Formula; Symmetry; System; experiment; Theory; Remark; Result
vanadium(II) sulfide; Cmcm; -; -; DFT (r2SCAN); -; "linear thermal expansion coefficient α_a at 300 K 10.4 ppm/K; linear thermal expansion coefficient α_b at 300 K 9.6 ppm/K; axial thermal expansivity α_c at 300 K 10.3 ppm/K"
kesterite ZnAg2SiSe4; -; XPS Se 3d5/2 signal; -; hybrid DFT (HSE06); -; binding energy with respect to the top of the valence band 52.86 eV
GeSiSe3; C2/m; -; -; r²SCAN+rVV10; -; "Se rms displacement from equilibrium along a, ⟨u_a²⟩^(1/2), at 298 K 0.122 Å; rms vibrational amplitude of Se in the b direction at 298 K 0.112 Å; square root of the c-axis mean-square displacement (MSD) of Se at 298 K 0.140 Å"
yttrium triiodide; R-3; 300 K; -; r²SCAN+rVV10; -; "phonon thermal conductivity in the a direction inside one 100 nm grain 0.77 W/mK; single-grain lattice thermal conductivity κ_l (b axis, 100 nm grain) 0.77 W/mK; κ_L along c in a single 100 nm grain 0.36 W/mK"
cobalt arsenide sulfide; Pmn2_1; mobile electrons; -; r²SCAN + spin-orbit coupling; The undoped crystal's own electrons and holes change the coefficient by 10 μV/K or more up to 10¹⁹ per cm³ at 300 K, up to 10²⁰ at 600 K and up to 10²⁰ at 900 K, and the second set's often at heavier doping and lower temperature too. Those values, of which some even have their sign reversed, hang on the gap, and on giving electrons and holes the same relaxation time. r2SCAN usually makes a gap too narrow. HSE06 gives these bands a gap of 0.78 eV; "Seebeck coefficient (1e+18 cm⁻³ doping, 300 K) 46 μV K⁻¹; Seebeck coefficient (1e+19 cm⁻³ doping, 300 K) -143 μV K⁻¹; Seebeck coefficient (1e+20 cm⁻³ doping, 300 K) -158 μV K⁻¹; Seebeck coefficient (1e+21 cm⁻³ doping, 300 K) -51 μV K⁻¹"
SrPt(BO3)2; R-3; -; -; DFT (r2SCAN); -; "square root of the c-axis mean-square displacement (MSD) of Sr at 298 K 0.076 Å; rms vibrational amplitude of strontium in a direction perpendicular to c at 298 K 0.088 Å; square root of the c-axis mean-square displacement (MSD) of Pt at 298 K 0.069 Å; rms vibrational amplitude of platinum in a direction perpendicular to c at 298 K 0.054 Å; square root of the c-axis mean-square displacement (MSD) of B at 298 K 0.082 Å; rms vibrational amplitude of boron in a direction perpendicular to c at 298 K 0.070 Å"
BaSm2PtO5 (barium samarium platinum oxide); P4/mbm; -; -; DFT (r2SCAN); -; "root-mean-square displacement of Ba along one axis at 298 K 0.090 Å; root-mean-square displacement of Sm along one axis at 298 K 0.065 Å; root-mean-square displacement of Pt along one axis at 298 K 0.058 Å; root-mean-square displacement of O along one axis at 298 K 0.091 Å"
BaSbSe2F; P-1; -; -; HSE06 + spin-orbit coupling; -; 900 K conductivity-to-relaxation-time ratio (undoped) 0.00025 ×10¹⁸ per Ω m s
layered MnLi2O3; C2/m; -; static permittivity 12.5 (powder, microwave dielectric measurement); r²SCAN+U and HSE06; -; total (electronic + ionic) dielectric constant 16
HfZr2Pd4Sb4 (hafnium zirconium palladium antimonide); I-42m; 600 K; -; DFT (r2SCAN); -; "frequency below which phonons contribute 50% of κ_L in 100 nm grains 52 1/cm; frequency below which phonons contribute 90% of κ_L in 100 nm grains 120 1/cm"
AlBiTeO6; P312; 300 K; -; DFT (r2SCAN); -; "phononic part of the thermal conductivity for heat flow along the crystallographic a axis 7.4 W/mK; lattice thermal conductivity along [010] 7.4 W/mK; phonon thermal conductivity parallel to c 5.3 W/mK"
2H-caesium nickel fluoride; -; -; -; r²SCAN+U; -; "first moment of the normalized cesium partial phonon density of states 58 1/cm; first moment of the normalized nickel partial phonon density of states 235 1/cm; first moment of the normalized fluorine partial phonon density of states 273 1/cm"
Na3AuO2 (sodium gold oxide); P4_2/mnm; mobile electrons; -; r²SCAN + spin-orbit coupling; -; "Seebeck coefficient (1e+18 cm⁻³ doping, 900 K) -712 μV K⁻¹; Seebeck coefficient (1e+19 cm⁻³ doping, 900 K) -514 μV K⁻¹; Seebeck coefficient (1e+20 cm⁻³ doping, 900 K) -319 μV K⁻¹; Seebeck coefficient (1e+21 cm⁻³ doping, 900 K) -141 μV K⁻¹"
Sr3Mn2FeO9 (strontium manganese iron oxide); P-3m1; 300 K; -; r²SCAN+U; "metallic, and in good metals electrons carry most of the heat; the lattice part leaves out scattering by electrons, so may be too high"; "phononic part of the thermal conductivity for heat flow along the crystallographic a axis 6.1 W/mK; lattice thermal conductivity along [010] 6.1 W/mK; phonon thermal conductivity parallel to c 5.6 W/mK"
GaAgSeS; Cc; -; -; DFT (r2SCAN); signs depend on the cell's orientation; "bare electronic contribution to r51 2.31 pm/V; bare electronic contribution to r42 -2.12 pm/V; bare electronic contribution to r13 2.21 pm/V; bare electronic contribution to r23 -2.04 pm/V; bare electronic contribution to r53 0.68 pm/V; bare electronic contribution to r31 0.64 pm/V"
minrecordite (CaZnC2O6); -; -; -; DFT (r2SCAN); -; "centre of the most intense infrared absorption band 1410 1/cm; band strength A of the most intense IR absorption 5996 km/mol; summed IR intensity ΣI_IR 7728 km/mol; highest polar longitudinal optical phonon frequency 1568 1/cm"
CdC2H3PO3·H2O; Pmn21; electrons; -; r²SCAN + spin-orbit coupling; -; "Seebeck coefficient (1e+18 cm⁻³ doping, 600 K) -733 μV K⁻¹; Seebeck coefficient (1e+19 cm⁻³ doping, 600 K) -535 μV K⁻¹; Seebeck coefficient (1e+20 cm⁻³ doping, 600 K) -337 μV K⁻¹; Seebeck coefficient (1e+21 cm⁻³ doping, 600 K) -145 μV K⁻¹"
CaRhIn4 intermetallic; Pmma; holes in the valence band; -; HSE06 + spin-orbit coupling; -; "Seebeck coefficient (1e+18 cm⁻³ doping, 600 K) 1 μV K⁻¹; Seebeck coefficient (1e+19 cm⁻³ doping, 600 K) 1 μV K⁻¹; Seebeck coefficient (1e+20 cm⁻³ doping, 600 K) 1 μV K⁻¹; Seebeck coefficient (1e+21 cm⁻³ doping, 600 K) -1 μV K⁻¹"
Hf3O3N2; Cmc21; holes; -; r²SCAN + spin-orbit coupling; -; "Seebeck coefficient (1e+18 cm⁻³ doping, 300 K) 702 μV K⁻¹; Seebeck coefficient (1e+19 cm⁻³ doping, 300 K) 504 μV K⁻¹; Seebeck coefficient (1e+20 cm⁻³ doping, 300 K) 309 μV K⁻¹; Seebeck coefficient (1e+21 cm⁻³ doping, 300 K) 135 μV K⁻¹"
HfCoAs (hafnium cobalt arsenide); Pnma; -; -; r²SCAN + spin-orbit coupling; The undoped crystal's own electrons and holes change the coefficient by 10 μV/K or more up to 10²¹ per cm³ at 300 K, up to 10²¹ at 600 K and up to 10²¹ at 900 K, and the second set's often at heavier doping and lower temperature too. Those values, of which some even have their sign reversed, hang on the overlap, and on giving electrons and holes the same relaxation time. r2SCAN can close a real gap. HSE06 gives these bands no gap; "intrinsic carrier concentration at 300 K 1e+20 cm^-3; intrinsic carrier concentration at 600 K 2.9e+20 cm^-3; intrinsic carrier concentration at 900 K 6e+20 cm^-3"
AgYBaSeS2; Cmcm; -; -; r²SCAN+rVV10 and r²SCAN; -; "electron–LO-phonon coupling constant α_e 2.25; electron-polaron binding energy E_b 61 meV; polaron mass for electrons 1.3 m_0; valence-band Fröhlich constant 2.09; E_bind of the hole polaron 56 meV; m* (hole polaron) 1.0 m_0"
barium chlorate; Fdd2; -; -; DFT (r2SCAN); signs depend on the cell's orientation; "electro-optic coefficient r33 -2.44 pm/V; electro-optic coefficient r42 1.55 pm/V; electro-optic coefficient r51 1.35 pm/V; electro-optic coefficient r23 0.92 pm/V; electro-optic coefficient r13 -0.45 pm/V"
Na2CeS3 (sodium cerium sulfide); C2/m; -; -; DFT (r2SCAN); -; "first moment of the normalized sodium partial phonon density of states 146 1/cm; first moment of the normalized cerium partial phonon density of states 129 1/cm; first moment of the normalized sulfur partial phonon density of states 201 1/cm"
Li2MnSnS4; Pc; -; -; r²SCAN and HSE06; -; "longitudinal e_max 0.33 C/m²; maximum longitudinal piezoelectric strain coefficient 7.6 pC/N; highest piezoelectric d constant for shear deformation 11.0 pC/N; magnitude of the hydrostatic piezoelectric coefficient d_h 0.4 pC/N; largest longitudinal open-circuit electric field per unit uniaxial stress 110 mV m/N; largest electromechanical coupling k_t² 2.3 %"
HfTiO4; I41/a; holes; -; HSE06 + spin-orbit coupling; -; "Seebeck coefficient (1e+18 cm⁻³ doping, 600 K) 776 μV K⁻¹; Seebeck coefficient (1e+19 cm⁻³ doping, 600 K) 578 μV K⁻¹; Seebeck coefficient (1e+20 cm⁻³ doping, 600 K) 382 μV K⁻¹; Seebeck coefficient (1e+21 cm⁻³ doping, 600 K) 204 μV K⁻¹"
MgBa2AsP; Cmc2_1; -; -; r²SCAN + spin-orbit coupling; The undoped crystal's own electrons and holes change the coefficient by 10 μV/K or more up to 10¹⁸ per cm³ at 900 K, and the second set's often at heavier doping and lower temperature too. Those values hang on the gap, and on giving electrons and holes the same relaxation time. r2SCAN usually makes a gap too narrow. HSE06 gives these bands a gap of 1.37 eV; "intrinsic carrier concentration at 600 K 1.1e+15 cm^-3; intrinsic carrier concentration at 900 K 8.2e+16 cm^-3"
TbMoB4 (terbium molybdenum boride); Pbam; 300 K; -; DFT (r2SCAN); -; "median heat-carrier MFP 250 nm; median phonon group velocity (heat-carrying modes) 4.3 km s⁻¹; median phonon scattering time for heat-carrying modes 53 ps"
ordered W0.75Mo0.25; Fm-3m; -; -; DFT (r2SCAN); -; centre wavenumber of the strongest Raman band 177 1/cm
ZnCoFe4O8; F-43m; at 300 K; -; r²SCAN+U; -; "frequency below which phonons contribute 50% of κ_L in 100 nm grains 96 1/cm; frequency below which phonons contribute 90% of κ_L in 100 nm grains 245 1/cm"
ordered Sn0.5Ge0.5S; Pmc2_1; 300 K; -; r²SCAN+rVV10; -; "median heat-carrier speed in the most thermally conductive direction 1.5 km s⁻¹; median lifetime of heat-carrying phonons along the direction of highest thermal conductivity 6.8 ps"
InAlSb2 (indium aluminum antimonide); R3m; -; -; r²SCAN+rVV10 and r²SCAN; -; "centre of the most intense infrared absorption band 295 1/cm; band strength A of the most intense IR absorption 333 km/mol; summed IR intensity ΣI_IR 708 km/mol; highest polar longitudinal optical phonon frequency 323 1/cm"
Tl2HgSiSe4; I-42m; -; -; r²SCAN and r²SCAN+rVV10; signs depend on the cell's orientation; "bare electronic contribution to r41 0.69 pm/V; bare electronic contribution to r63 0.78 pm/V"